With DFT (PBEsol), we obtain for the (10-10) surface of wurtzite mercury telluride (film 4.0 angstroms in thickness) an electron affinity of 4.03 eV. In the lab, HgTe (F-43m) shows an electron affinity of 5.5 eV.
Calculations on the point defect Ag_Mg in BaMg2P2 in P-3m1 (substituted fraction x = 1/12) with r2SCAN meta-GGA yield a substitution energy of 2.27 eV.
With r2SCAN meta-GGA, we obtain for the (0 0 1) surface of titanium dioxide (TiO2) in Pnma (film 13.6 angstroms in thickness) a surface energy of 0.85 J/m². In the lab, TiO2 (rutile, P42/mnm) shows a mean surface energy of 2.2 J/m² (anhydrous surface).
With DFT-LDA, we obtain for Y2InCu in P4/mmm a density of states within about 0.4 eV of the Fermi level of 0.871 states/eV per atom and an energy of mixing from YCu and YIn in the Pm-3m structure of 73.13 meV/atom.
Calculations on high quartz (silica) with DFT (PBEsol) yield a volume of 14.0 Å³ per atom. As measured, SiO2 (P6422) has a volume of 13.23 Å³/atom (diffraction).
Calculations on zinc metatitanate (ZnTiO3) in C2/m with PBE0+D3(BJ)-ATM yield a calculated band gap of 4.27 eV. In the lab, ZnTiO3 (R-3) shows a band gap of 3.1 eV.
Calculations on a neutral Al-on-Pt antisite in PtCuAl4 in I422 (24-atom cell) with LAK yield a density of states within about 0.4 eV of the Fermi level of 0.336 states/eV per atom.
With DFT (PBEsol), we obtain for spinel zinc thiochromite in Fd-3m a calculated band gap of 0.00 eV.
Calculations on GdScO3 in P-3m1 with DFT (PBE) yield a magnetic moment of 1.40 μB per atom.
Calculations on barium monosilicide (BaSi) in Cmcm with rSCAN (remark: doubtful) yield a mean Fermi velocity of 3.065 10⁵ m/s.
With r2SCAN meta-GGA, we obtain for the (0 1 0) surface of Sc3InAlN5 in Cm (film 8.9 angstroms in thickness) an electron affinity of 2.21 eV.
Calculations on the (1 0 0) surface of ordered InSb0.5As0.5 in P-4m2 (film 20.4 angstroms in thickness) with PBEsol0 yield a calculated band gap of 1.12 eV. As measured, InSb0.5As0.5 (alloy, zinc blende, F-43m) has a band gap of 0.11 eV (film, 5 K, magneto-infrared transmission).
With r2SCAN meta-GGA, we obtain for the point defect Ag_Zn in LiZn3 in P63/mmc (5.56% Ag substitution) a lattice constant a of 5.452 Å, a lattice constant c of 4.336 Å, a mean distance from the doped site to its 12 nearest neighbours of 2.722 Å and a change in volume per atom of 1.264 %.
Calculations on RhPt2 in P-3m1 (+1.5% biaxial strain in the (0001) plane ({111} of the parent cubic lattice)) with DFT (PBE) yield a lattice constant a of 2.819 Å and a lattice constant c of 6.687 Å.
With HSE06@PBE, we obtain for the (0 0 1) surface of AuTeI in P21/c (film 14.3 angstroms in thickness) a calculated band gap of 1.65 eV. When bulk AuTeI (P21/c) is measured, the optical gap is 0.9 eV (approximate value, spectral reflectance).
With DFT (PBEsol), we obtain for the (110) surface of L10 IrV in P4/mmm (11.5 Å film) a surface energy of 3.31 J/m².